Calculated properties

crystal  symmetry  system  method  result  measured
ZnH6C5O4  P2/c, No. 13  -  r2SCAN+rVV10  average volume per atom 9.1 Å3/atom  volume = 9.66 Å³/atom (293 K, diffraction)
Mg3Cd8SnTe12  P1  -  HSEsol  calculated energy gap 1.01 eV  -
Li3Sc(BO3)2  P2_1/c, No. 14  -  r2SCAN  E_form -2.79 eV atom⁻¹  -
rhombohedral perovskite lanthanum chromite  -  -  r2SCAN  E_form -3.19 eV atom⁻¹  LaCrO3 (Pnma): formation enthalpy = -3.184 eV/atom (298.15 K, from solid-state cell emf measured at 875-1175 K)
SrLa2Te4  I-42d, No. 122  -  G0W0 with spin-orbit coupling  calculated energy gap 2.03 eV  -
Ca2PtTiO6  P21/c  -  r2SCAN  density ρ 6.13 g/cm³; energy relative to the most stable decomposition products 23 meV per atom; cohesive energy 5.75 eV atom⁻¹  -
(201)-oriented Ag16In15SbSe16S16 surface  C2, No. 5  -  r2SCAN  surface energy 0.37 J/m2  -
(10-10)-oriented PrNiZn surface  P-62m, No. 189  spin-paired calculation  r2SCAN  surface energy 1.19 J/m2  -